crystal & space group & system & observed & functional & remark & result \\
\hline
Sc$_{4}$Zr & No. 87 & (110) slab, 15.2 Å slab & - & r2SCAN+SOC & - & WF 3.0 eV \\
ZrPdIn$_{2}$ & No. 123 & Sn incorporated on the In sublattice (SnIn), 1/16 substitution & - & AM05 & - & mean density of states in a window of roughly ±0.4 eV centred on E$_{F}$ 0.447 states/eV per atom \\
Pb3S2Se & P21/m & - & - & r2SCAN+rVV10 & - & reciprocal of the direction-averaged inverse hole effective mass 0.144 m_e \\
AsSe$_{2}$ & No. 12 & 2D slab, 1L & - & PBEsol+D3 & - & EA 4.1 eV \\
CrRu$_{5}$ & No. 8 & neutral Cr-on-Ru antisite defect (CrRu) (site 1 of 5), 36-atom supercell, Cr-rich conditions & - & MACE-MPA-0 (machine-learned potential) & - & formation enthalpy 0.2 eV \\
InTeS$_{2}$ & No. 166 & (10$\bar{1}$0) slab, 10.9 Å slab & - & BLYP & - & theoretical electronic band gap 0.0 eV \\
Sr$_{2}$ZnSb$_{2}$ & No. 36 & (100) slab, 4.6 Å slab & - & PBEsol & - & EA 1.7 eV \\
MgAl$_{2}$Se$_{4}$ & No. 166 & 2D slab, 1L & - & HSE03+SOC & - & EA 3.2 eV \\
ZnIn$_{5}$Te$_{8}$ & No. 5 & - & - & r2SCAN & - & cell parameter a 8.967 angstrom; unit-cell edge length b 12.60 angstrom; lattice parameter c 8.952 angstrom \\
keithconnite (Pd$_{20}$Te$_{7}$) & - & Mo incorporated on the Pd sublattice (MoPd) (site 1 of 4), 1/20 substitution & - & r2SCAN & - & substitution energy 1.7 eV \\
Ba$_{5}$Al$_{5}$P & No. 187 & neutral Ba-site vacancy (VBa) (9-fold site), 44 atoms per supercell & - & PBEsol & - & mean density of states in a window of roughly ±0.4 eV centred on E$_{F}$ 0.387 states/eV per atom \\
ordered Ta$_{0.5}$Nb$_{0.5}$C & No. 129 & neutral Nb-on-Ta antisite defect (NbTa), 32 atoms per supercell & - & HSE06 & - & mean density of states in a window of roughly ±0.4 eV centred on E$_{F}$ 0.277 states/eV per atom \\
ZrAg$_{4}$ & No. 71 & (001) slab, 14.5 Å slab & - & HSE06 & - & theoretical electronic band gap 0.0 eV \\
AgCu9 & Cmmm & (100) surface, 3.6 Å film & - & SevenNet-0 (machine-learned potential) & - & surface energy 1.4 J m-2 \\
ordered Ge$_{0.6}$Si$_{0.4}$ & No. 119 & neutral Ge-on-Si antisite defect (GeSi) (site 1 of 2), 30 atoms per supercell & Ge0.6Si0.4 (alloy, amorphous): optical gap = 1.41 eV (film, hydrogenated alloy) & HSE06 & - & theoretical largest gap near E$_{F}$ 0.978 eV; theoretical gap between the highest occupied and lowest unoccupied levels 0.978 eV \\
BaMg4GeSi2 & P4/mmm & - & - & LDA & - & mean density of states in a window of roughly ±0.4 eV centred on E$_{F}$ 0.183 states/eV per atom \\
Ag$_{6}$InSb & No. 187 & Cd incorporated on the Ag sublattice (CdAg) (site 1 of 2), 1/18 substitution & - & PET-OMAD-S (machine-learned potential) & - & substitution energy 0.0 eV \\
langasite Ba$_{3}$Fe$_{3}$Si$_{2}$NbO$_{14}$ & - & - & ordered moment = 4.04 μB (for Fe, at 1.5 K, by neutron diffraction, on a powder) & HISS & not the ground state & theoretical largest gap near E$_{F}$ 4.531 eV; theoretical gap between the highest occupied and lowest unoccupied levels 4.531 eV; largest local spin magnetic moment μ$_{spin}$ 4.064 μB \\
CrAsS$_{4}$ & No. 12 & - & - & r2SCAN+rVV10 & - & theoretical electronic band gap 0.6 eV \\
TaW$_{5}$Mo$_{6}$ & No. 71 & neutral W-site vacancy (VW) (site 1 of 3), 24 atoms per supercell & - & r2SCAN & - & mean density of states in a window of roughly ±0.4 eV centred on E$_{F}$ 0.583 states/eV per atom \\
Rh2O3(II)-type ferric oxide & - & (100) slab, 6.9 Å slab & Fe2O3 (R-3c): mean surface energy = 1.35 J/m² (300 K) & r2SCAN & - & surface energy 0.9 J m-2 \\
stannite-type Cu$_{2}$HgSiTe$_{4}$ & - & - & - & HSE06 & - & theoretical largest gap near E$_{F}$ 0.874 eV; theoretical gap between the highest occupied and lowest unoccupied levels 0.874 eV \\
Hf$_{3}$VC$_{2}$As$_{2}$ & No. 156 & - & - & r2SCAN & - & cell parameter a 3.358 angstrom; lattice parameter c 12.10 angstrom \\
LaAgSeTe & No. 166 & (11$\bar{2}$0) slab, 7.1 Å slab & - & HISS & - & theoretical E$_{g}$ (direct) 2.305 eV \\
CaMnFeGe$_{2}$ & No. 119 & (100) slab, 3.9 Å slab & - & HSE06 & doubtful: it includes the strain energy of another functional's geometry & surface energy 1.1 J m-2 \\
LiCuAl$_{2}$Se$_{4}$ & No. 82 & - & - & HSE06 & - & theoretical largest gap near E$_{F}$ 3.022 eV; theoretical gap between the highest occupied and lowest unoccupied levels 3.022 eV \\
La2Au4AgGa3 & C222 & Si substituting for Ga (4-fold site), 1 in 9 & - & r2SCAN+SOC & doubtful: it includes the strain energy of another functional's geometry & substitution energy 0.1 eV \\
La3PtSi3 & P-1 & neutral Si vacancy (next to 2 Si), 28-atom cell & - & HSE06 & - & mean density of states in a window of roughly ±0.4 eV centred on E$_{F}$ 0.583 states/eV per atom \\
Zr$_{2}$TiSn$_{2}$Se$_{10}$ & No. 156 & neutral Se-site vacancy (VSe) (site 7 of 10), 45 atoms per supercell & - & rVV10 & - & theoretical gap between the highest occupied and lowest unoccupied levels 0.077 eV \\
AmP & Fm-3m & (001) surface, 11.3 Å film & - & PBEsol & doubtful & mean density of states in a window of roughly ±0.2 eV centred on E$_{F}$ 1.536 states/eV per atom \\
Ti$_{6}$PdSb & No. 200 & - & - & r2SCAN & - & mean density of states in a window of roughly ±0.4 eV centred on E$_{F}$ 1.064 states/eV per atom \\
Y$_{2}$Zn$_{5}$Si & No. 11 & neutral Zn-site vacancy (VZn) (5-fold site), 32 atoms per supercell & - & HSE06 & - & mean density of states in a window of roughly ±0.4 eV centred on E$_{F}$ 0.317 states/eV per atom \\